Computed values

We ran DFT-PBE on the (11-20) surface of AlBN2 [R3m] (8.6 Å film) and found that its surface energy is 1.13 J/m2.
We ran DFT-PBEsol on In2AlP3 [P1] and found that its volume is 23.6 Å³/atom.
When Ge3C [P-6m2] is calculated with MACE-MPA-0 (machine-learned potential), the volume is 18.3 Å³/atom.
When a neutral O vacancy (site 4 of 5) in ordered Mg0.2Zn0.8O [R3m] (30-atom cell) is calculated with DFT-PBE, the mean outward shift of the defect site's first shell of neighbours is -0.187 Å and the largest shift of a host atom is 0.261 Å.
We ran r²SCAN0 on ordered Hf0.5Ti0.5SiO4 [I-4m2] and found that its calculated widest gap near the Fermi level is 5.305 eV and its calculated gap between filled and empty levels is 5.305 eV.
When a (100)-oriented orthorhombic CaMnO3 surface (10.7 Å film) is calculated with DFT (LDA) (remark: not the ground state), the electron affinity is 5.59 eV.
When neutral interstitial Se in ordered W0.5Mo0.5Se2 [P-6m2] (24-atom cell) is calculated with HSE03 (remark: doubtful: the step to a band edge, which was taken from another method's bands, may not hold here), the calculated widest gap near the Fermi level is 0.447 eV and the calculated gap between filled and empty levels is 0.063 eV. In the lab, W0.5Mo0.5Se2 (monolayer, P63/mmc) shows an optical gap of 1.63 eV (monolayer, 12 K, photoluminescence).
We ran vdW-DF-cx on an ultrathin sheet of ordered Sn0.5Ge0.5SSe (remark: doubtful) and found that its ionization potential is 6.28 eV.
We ran DFT-PBE on a (100)-oriented ZrNiSi2 surface [Pmn21] (7.7 Å film) and found that its work function is 3.99 eV.
We ran DFT-PBEsol on a (010)-oriented Ga3As2Sb surface [Imm2] (12.3 Å film) and found that its surface energy is 0.69 J/m2.
When M'-type YTaO4 is calculated with DFT (LDA), the calculated band gap is 3.82 eV. As measured, it has an optical gap of 5.1 eV (at an unstated temperature, from absorption and luminescence, on a powder).
We ran DFT-r2SCAN on ordered CuIn0.5Al0.5O2 [P-3m1] (remark: doubtful) and found that its hole mass (harmonic mean over directions) is 3.374 m_e.